| formula | symmetry | observed | theory | remark | result |
|---|---|---|---|---|---|
| Fe3C-type Pd3Si | - | - | r²SCAN+D4 | - | volume 14.4 Å³ per atom |
| L12 scandium trialuminide | #221 | - | HSE06 | - | volume 17.1 Å³ per atom |
| PtHg2 | #123 | Debye temperature = 167 K (tetragonal, from two-phase Hg63Pt37 sample, Mössbauer recoil-free fraction) | r2SCAN | - | longitudinal speed of sound 3.06 km/s; transverse speed of sound 1.40 km/s; Debye temperature 163 K |
| rutile-type manganese(II) fluoride | - | highest zone-centre phonon = 476 cm⁻¹ (polarized Raman scattering at room temperature) | optB86b-vdW | without LO-TO splitting | highest zone-center phonon 454 cm⁻¹ |
| monoclinic potassium ytterbium tungstate | - | - | HSE06+D3 | - | lattice constant a 10.534 Å; lattice constant b 10.209 Å; lattice constant c 7.422 Å; cell angle β 130.70 degrees |
| wurtzite-stannite copper cadmium germanium sulfide | #31 | - | r2SCAN | - | cohesive energy 3.59 eV per atom |
| B2 HoRh | - | - | revTPSS | 4f moments left out | magnetic moment 0.00 μB per atom |
| o-lithium borohydride | - | - | r2SCAN | - | volume 8.6 Å³ per atom |
| half-Heusler ErPdSb | - | - | BEEF-vdW | - | formation energy -1.05 eV per atom |
| AuTeI | P21/c | volume = 32.36 Å³/atom (diffraction) | SCAN | - | volume 34.1 Å³ per atom |
| 2-manganese tetraphosphide | - | - | PBE+D3 | - | magnetic moment 0.00 μB per atom |
| RbBi2 | Fd-3m | Debye temperature = 127 K (single crystal, calorimetric, low-temperature specific heat) | rev-vdW-DF2 | - | longitudinal speed of sound 2.45 km/s; transverse speed of sound 1.16 km/s; Debye temperature 117 K |
| tetragonal zirconia | - | a = 5.11 Å (tetragonal, face-centred fluorite-type cell) | r²SCAN0 | - | lattice constant a 3.581 Å; lattice constant c 5.180 Å |
| schreibersite (triiron phosphide) | - | saturation moment per atom = 1.38 μB | B3LYP | in its own antiferromagnetic order | magnetic moment 0.00 μB per atom |
| wüstite (iron(II) oxide) | - | formation enthalpy = -266.5 kJ/mol (wustite, NaCl type, 298 K) | PBE+U | - | formation energy -1.46 eV per atom |
| CsCl-type thallium bromide | - | C44 = 7.54 GPa (single crystal) | vdW-DF2 | - | elastic constant C33 36.1 GPa; elastic constant C44 5.5 GPa; elastic constant C66 5.5 GPa |
| huanzalaite (magnesium tungstate) | - | - | BLYP | - | electronic permittivity 4.29 |
| orthorhombic zinc monoantimonide | - | - | r²SCAN+rVV10 | - | cohesive energy 2.29 eV per atom |
| iron digermanide | #140 | ordered moment = 1.2 μB (tetragonal Al2Cu type, for Fe) | revTPSS | - | spin moment of Fe 1.42 μB |
| delafossite CuFeO2 | R-3m | highest zone-centre phonon = 692.3 cm⁻¹ (rhombohedral delafossite, single crystal, Raman spectroscopy) | r²SCAN+D3 | without LO-TO splitting | highest zone-center phonon 682 cm⁻¹ |
| Li3NiCoMnO6 | C2 | - | PBE0 | - | formation energy -1.83 eV per atom |
| 1T-vanadium(II) chloride | - | - | r²SCAN+U+rVV10 | - | computed least direct gap 3.24 eV |
| Heusler Ni2TaAl | - | - | HSEsol | - | volume 12.8 Å³ per atom |
| Rb2Zn3(SeO3)4 | #14 | - | optB86b-vdW | - | lattice constant a 14.263 Å; lattice constant b 6.968 Å; lattice constant c 14.623 Å; cell angle β 93.71 degrees |